optB86b-vdW run on HgP4 (space group P21/c) finished: calculated band gap = 0.65 eV
PBE run on KLi2PS4(100) surface (space group I-42m), slab thickness = 9.8 Å finished: calculated band gap = 2.58 eV
PBE run on Hf2O8SiSn (space group P-1) finished: calculated band gap = 2.82 eV
r2SCAN run on AsBi3Ni4P4 (space group P1) finished: calculated band gap = 0.00 eV
PBE run on Rb8SSe3 (space group Pm-3m) finished: calculated band gap = 1.81 eV
HSE06@PBE run on Al3N4Y(010) surface (space group Cm), slab thickness = 6.6 Å finished: calculated band gap = 3.11 eV
PBE run on Cd5S3SeTe (space group R3m), (11-20) surface, 6.4 Å film finished: calculated band gap = 1.60 eV
WC run on Ga2AlAs3 (space group P3m1), (11-20) surface, 10.0 Å film finished: calculated band gap = 0.80 eV
LDA run on Hg2AsI (space group R3m) finished: calculated band gap = 0.00 eV
PBE run on PbO, sheet finished: calculated band gap = 2.45 eV
HSE06 run on AsC2Mn2Na6O14P (space group Pm) finished: calculated band gap = 3.91 eV
HSE06@PBE run on Cl5Cs4GeI7Sn (space group P1) finished: calculated band gap = 1.34 eV
HSE06@PBE run on B1 silver chloride(001) surface, slab thickness = 14.0 Å finished: calculated band gap = 2.47 eV; vs measured: bulk AgCl (rock-salt, Fm-3m): band gap = 3.3 eV (indirect)
HSE06+D3(BJ)-ATM run on AsBi4Ga4In4Sb3 (space group R3m) finished: calculated band gap = 0.00 eV
WC run on Ge2N4Si(010) surface (space group P21/m), slab thickness = 7.6 Å finished: calculated band gap = 0.96 eV
PBE0@PBE run on Ga2SeTe (space group Cm), two-dimensional structure, number of layers: 1 finished: calculated band gap = 2.93 eV; vs measured: GaTe0.5Se0.5 (alloy, monoclinic, C2/m): band gap = 1.8 eV (nanostructure, photoluminescence)